Calculated properties

| Compound | Symmetry | System | Method | Remark | Theoretical energy gap [eV] | experimental value |
|---|---|---|---|---|---|---|
| GaAl2As3 | P3m1 | -0.8% uniaxial strain along [1-100] | GW (G0W0@PBE) | - | 1.78 | - |
| monoclinic silver(I) tellurite | #12 | - | r2SCAN | - | 1.25 | - |
| rhombohedral RuIrNiAl | #160 | - | PBE | - | 0.00 | - |
| monoclinic SnGe$_{3}$S$_{2}$Se$_{2}$ | #6 | uniaxial [010] strain of +2.4% | PBEsol0 | - | 1.98 | - |
| TiSnSe$_{4}$ | - | 2D form, biaxial in-plane strain ε = +4.8% | LDA | - | 0.00 | - |
| Al6PAs5 | P3m1 | - | HSE06 | - | 2.08 | - |
| monoclinic Lu$_{2}$GaAlO$_{6}$ | #12 | - | HSE06@PBE | - | 5.49 | - |
| orthorhombic GeSc$_{2}$Te$_{4}$ | #67 | - | RPBE | doubtful: the gap is so narrow that the bands may be crossed or inverted | 0.05 | - |
| Ge2SbGaS5 | P3m1 | - | LDA (VWN) | - | 0.25 | - |
| cubic TiPdAgAl | #216 | cell parameters taken from TiPdAgGa | PBE | - | 0.00 | - |
| monoclinic magnesium zirconium trioxide | #8 | (001)-plane biaxial strain: -3.6% | revPBE | - | 2.85 | - |
| monoclinic WZr$_{3}$Si$_{2}$Ge$_{2}$ | #6 | cell parameters taken from WTi$_{3}$Si$_{2}$Ge$_{2}$ | rSCAN | - | 0.00 | - |
| tetragonal K$_{2}$CdSiSe$_{4}$ | #82 | - | HSE06@PBE | - | 2.79 | - |
| orthorhombic tantalum(V) oxide | #65 | -1.5% biaxial strain parallel to (010), zero out-of-plane strain | PBEsol | - | 2.11 | unstrained Ta2O5 (phase not stated): band gap 4.0 eV |
| rhombohedral CuScCr$_{2}$Se$_{6}$ | #146 | - | HSE06 | - | 0.00 | - |
| triclinic Zr$_{7}$P$_{4}$O$_{8}$ | #2 | uniaxial [010] strain of +1.5% | r2SCAN | - | 0.87 | - |
| anti-CdI2-type Ti2O | P-3m1 | +0.5% biaxial strain in the (0001) plane | rev-vdW-DF2 | - | 0.00 | - |
| hexagonal Fe$_{3}$TlTe$_{3}$ | #176 | - | HSE06 | - | 0.00 | - |
| InGaScAlO6 | Cm | - | WC | - | 2.50 | - |
| zinc-blende cadmium(II) sulfide | #216 | - | PBE+D3(BJ) | - | 1.08 | band gap 2.42 eV (sphalerite, 298 K) |
| orthorhombic CoAg$_{2}$Cu | #25 | pressure: 3 GPa | r2SCAN | - | 0.00 | - |
| monoclinic Al$_{2}$TaNbO$_{8}$ | #8 | - | GW (G0W0@PBE) | - | 5.69 | - |
| orthorhombic silicon(IV) oxide | #33 | +3% uniaxial deformation along [001], cell otherwise fixed | PBE | - | 5.48 | unstrained SiO2 (phase not stated): band gap 9.0 eV (indirect) |
| orthorhombic SiGe | #53 | - | PW91 | - | 0.45 | Si0.5Ge0.5 (alloy, amorphous): optical gap 1.45 eV (film, hydrogenated a-Si,Ge:H, about 50 at.% Ge, glow discharge, Tauc plot) |
| Al8C3N4 | R-3m | - | PBEsol | - | 0.00 | - |
| trigonal In$_{4}$Se$_{3}$S | #156 | - | LDA | - | 0.25 | - |
| matlockite-type yttrium oxide chloride | - | - | PBEsol | - | 4.86 | - |
| CaPt5 | P6/mmm | +2% biaxial strain in the (11-20) plane | PW91 | - | 0.00 | - |
| cubic HfV | #221 | - | WC | not the ground state | 0.00 | - |
| hexagonal close-packed titanium | - | (0001)-plane biaxial strain: +1% | PBE | - | 0.00 | unstrained Ti (P63/mmc): band gap 0 eV (a metal, no gap) |
| hexagonal yttrium monoaluminate | #194 | - | HSE06@PBE | - | 5.41 | - |
| rhombohedral Li$_{2}$CdZnP$_{2}$ | #160 | (0001)-plane biaxial strain: +2% | HSE06@PBE | - | 1.64 | - |